We ran PBEsol on BaAl$_2$HfO$_6$ (barium aluminum hafnium oxide) [R32] (under 6 GPa pressure) and found that its electron band mass is 0.53 m_0.
When NbVO$_4$ (niobium vanadium oxide) [Cmmm] is calculated with PBE, the volumetric mass density is 5.158 g/cm3, the mean nearest-neighbor separation is 2.000 Å, the unit-cell parameter a is 6.624 Å, the b lattice parameter is 6.730 Å, the length of lattice vector c is 3.002 Å and the mean distance d$_{avg}$ of the 6 nearest atoms from the Nb site is 2.011 Å.
When LiAuTa$_2$O$_6$ (lithium gold tantalum oxide) [R3] (using the LiAgTa$_2$O$_6$ cell parameters) is calculated with WC, the m$_h$* (harmonic average over directions) is 1.420 m_0.
When FeMn intermetallic [Pm$\bar{3}$m] (under 10 GPa pressure) is calculated with MS2, the net spin moment is 1.52 Bohr magnetons per atom.
When InGaAl2N4 [P3m1] is calculated with PBE, the electron band mass is 0.24 m_0.
When Sn$_6$SSe$_5$ [Amm2] ((001) biaxial strain, ε$_∥$ = -3%, ε$_⊥$ = 0) is calculated with rev-vdW-DF2, the mean nearest-neighbor separation is 2.742 Å, the d$_{min}$(Sn–first shell) is 2.631 Å and the distance from Sn to its farthest first-shell neighbor is 2.962 Å.
We ran WC on cubic perovskite cesium magnesium fluoride and found that its electron band mass is 0.43 m_0.
Experimentally, Ge (diamond, Fd-3m) has a density of 5.36 g/cm³ (293 K). When Ge (germanium) [Cmcm] is calculated with PBE, the volumetric mass density is 4.683 g/cm3, the mean nearest-neighbor separation is 2.480 Å, the unit-cell parameter a is 4.074 Å, the b lattice parameter is 11.31 Å, the length of lattice vector c is 13.42 Å and the mean distance d$_{avg}$ of the 4 nearest atoms from the Ge site is 2.498 Å.
As measured, unstrained CuV2O6 (triclinic, P-1) has an ordered moment of 0.7 μB (for Cu, 0 K, powder neutron diffraction with NMR extrapolation). When CuV$_2$O$_6$ (copper metavanadate) [P$\bar{1}$] ((010) biaxial strain, ε = +0.75%) is calculated with PBE, the maximum site-projected spin moment is 0.675 Bohr magnetons.
We ran RPBE on Ba$_2$ScTaO$_6$ (barium scandium tantalum oxide) [Pmm2] and found that its electron band mass is 0.49 m_0.
Measurements on unstrained SiC (alpha, wurtzite, P63mc) find an electron mass of 0.6 m_e (300 K). When 14H-silicon carbide ((0001) biaxial strain, ε = +3%) is calculated with PBE (remark: doubtful: the result may have an error that comes from the set-up or the analysis), the electron band mass is 0.45 m_0.
When GeSb$_2$SeTe$_3$ [R3m] (uniaxial [0001] strain of -2.4%) is calculated with PBEsol, the E(ε) − E(0) is 2.242 meV per atom and the uniaxial stress (tension positive) is -0.916 GPa.
We ran r2SCAN on ZrSnO4 [C2] (remark: doubtful) and found that its m$_h$* (harmonic average over directions) is 3.517 m_0.
We ran PBE on Sr$_2$ZrSnO$_6$ (strontium zirconium tin oxide) [C2/m] and found that its unit-cell parameter a is 10.06 Å, its b lattice parameter is 5.831 Å, its length of lattice vector c is 5.848 Å, its volumetric mass density is 5.713 g/cm3, its mean nearest-neighbor separation is 2.178 Å and its angle between the a and c axes of the conventional cell is 125.4 deg.
When Sr$_2$HfTiO$_6$ (strontium hafnium titanium oxide) [I4/m] is calculated with PBEsol (remark: doubtful), the m$_h$* (harmonic average over directions) is 1.785 m_0.
We ran r2SCAN on Zr$_3$SnO$_8$ (zirconium tin oxide) [Immm] (remark: without LO-TO splitting) and found that its highest phonon wavenumber at q = 0 (without LO–TO splitting) is 772 cm⁻¹.